evGW@r2SCAN gives baddeleyite-type NbNO (P2_1/c) a calculated band gap of 2.44 eV. In experiments on NbNO (P21/c), the band gap is 2.1 eV (film).
PET-OMAD-S (machine-learned potential) gives wurtzite carborundum ([1-100], [11-20] shear strain component = +3%) an energy relative to the unstrained cell of 5.475 meV/atom and a shear stress of 5.601 GPa.